When a (110)-oriented film of LiI (slab thickness of about 11 Å) is calculated with PBEsol, the ionization energy is 5.80 eV.
We ran r2SCAN on the (0 1 0) surface plane of brookite (TiO₂) (slab thickness = 9.3 Å) and found that its ionization energy is 8.24 eV. Experimentally, TiO2 (anatase, I41/amd) has an ionisation energy of 7.3 eV (valence band maximum relative to vacuum).
When rhombohedral ZnGeN₂(112̄0) surface (R3m) (slab thickness = 6.4 Å) is calculated with PBEsol, the ionization energy is 5.67 eV.
We ran HSE06@PBE on cubic SrF₂(1 1 0) surface (Fm3̄m) (slab thickness = 10.4 Å) and found that its ionization energy is 8.25 eV. In the lab, SrF2 (Fm-3m) shows an ionisation energy of 10.96 eV (printed as work function, Fermi energy plus half the gap).
When rhombohedral Al₂O₃(112̄0) surface (R3̄) (slab thickness = 9.7 Å) is calculated with MS2, the ionization energy is 7.50 eV.
When trigonal HfSiC₂(112̄0) surface (P3m1) (slab thickness = 8.4 Å) is calculated with PW91, the ionization energy is 3.84 eV.
When an isolated sheet of α-GeS (layer count 1) is calculated with LDA, the ionization energy is 5.38 eV. As measured, GeS (orthorhombic (GeS-type, Pnma)) has an ionisation energy of 5.7 eV (photoemission).
We ran PBEsol on rhombohedral InGaO₃(0001) surface (R3̄) (slab thickness = 4.7 Å) and found that its ionization energy is 5.34 eV.
We ran RPBE on rhombohedral PbCdSTe(112̄0) surface (R3m) (slab thickness = 8.5 Å) and found that its ionization energy is 5.21 eV.
When a sheet of PbBr2 (Cmce) (3 layers) is calculated with HSE06@PBE, the ionization energy is 7.40 eV.
When zinc-blende CdTe(1 1 0) surface (F4̄3m) (slab thickness = 4.7 Å) is calculated with HSE06, the ionization energy is 5.90 eV. Measurements on it find an ionisation energy of 5.8 eV ((110) face).
We ran PBE on a sheet of Hf2Se3S and found that its ionization energy is 5.58 eV.
When the (11-20) surface of NaLi5P2 (P3m1) (6.5 Å film) is calculated with PBEsol, the ionization energy is 3.43 eV.
When an isolated sheet of W₂MoTe₄Se₂ is calculated with HSE06@PBE, the ionization energy is 4.94 eV.
When rock-salt AgBr(0 0 1) surface (slab thickness = 14.6 Å) is calculated with r2SCAN, the ionization energy is 5.65 eV. In experiments on AgBr (Fm-3m), the ionisation energy is 6 eV (photoemission threshold).
When trigonal Zn₃S₂Se(112̄0) surface (P3m1) (slab thickness = 5.8 Å) is calculated with PBE+D3(BJ), the ionization energy is 5.84 eV.
We ran HSE06@PBE on rock-salt LiBr(0 0 1) surface (Fm3̄m) (slab thickness = 16.5 Å) and found that its ionization energy is 7.39 eV.
We ran AM05 on CuPt-type InAlP₂(112̄0) surface (slab thickness = 8.0 Å) and found that its ionization energy is 5.47 eV.
When monoclinic ScIn₂Cu₃O₆(0 1 0) surface (C2/m) (slab thickness = 14.8 Å) is calculated with PW91, the ionization energy is 4.40 eV.
When an isolated sheet of hexagonal WSeTe (P6₃mc) (2-layer slab) is calculated with r2SCAN (remark: doubtful), the ionization energy is 5.51 eV.
When an isolated sheet of rhombohedral Sc₂Se₂Te (R3̄m) (3-layer slab) is calculated with rev-vdW-DF2, the ionization energy is 5.81 eV.
We ran PBEsol on orthorhombic Pb₅S₄Se(0 1 0) surface (Immm) (slab thickness = 11.9 Å) and found that its ionization energy is 4.43 eV.
We ran optB88-vdW on a sheet of WMoS2Se2 (Cm) (2 layers) (remark: doubtful) and found that its ionization energy is 4.45 eV.
When the (110) surface of AlTaO4 (I41md) (6.9 Å film) is calculated with PBE, the ionization energy is 7.96 eV.
We ran PBEsol on monoclinic Sc₃Al₂N₅(1 0 0) surface (C2/m) (slab thickness = 17.6 Å) and found that its ionization energy is 4.07 eV.
When cubic KI(0 0 1) surface (Fm3̄m) (slab thickness = 7.0 Å) is calculated with PBE, the ionization energy is 5.79 eV. In experiments on KI (Fm-3m), the ionisation energy is 7 eV (approximate intrinsic photoelectric threshold, photoemission threshold).
We ran LDA on an isolated sheet of trigonal TlGaSSe (P3m1) (2-layer slab) (remark: doubtful) and found that its ionization energy is 4.69 eV.
When rutile-type ZrO₂(1 0 0) surface (slab thickness = 9.8 Å) is calculated with HSE06@PBE, the ionization energy is 8.78 eV.
When α-quartz SiO₂(0001) surface (P3₂21) (slab thickness = 9.2 Å) is calculated with PBE+D3(BJ), the ionization energy is 8.39 eV. Experimentally, SiO2 (amorphous) has an ionisation energy of 9.4 eV.
We ran PBEsol on the (100) surface of Li3PS4 (I-42m) (13.9 Å film) and found that its ionization energy is 5.72 eV.
When tetragonal BaLaGaO₄(1 0 0) surface (I4mm) (slab thickness = 9.9 Å) is calculated with optB88-vdW, the ionization energy is 4.39 eV.
When an isolated sheet of rhombohedral PbSiCTe (R3m) (layer count 1) is calculated with r2SCAN+rVV10 (remark: doubtful), the ionization energy is 4.45 eV.